## SnO in Pnma, no. 62, 2D sheet, 2 monolayers
rVV10 results
calculated E_gap: 2.10 eV
experiment: SnO (P4/nmm): optical gap 4.2 eV (nanostructure, 1 layer, electron energy-loss onset)

## ordered GeSn1.5Si0.5N4 in Pm, no. 6
PBEsol results
mean interatomic distance between silicon and its 4 nearest neighbouring atoms: 1.786 Å
mean interatomic distance between tin and its 4 nearest neighbouring atoms: 2.024 Å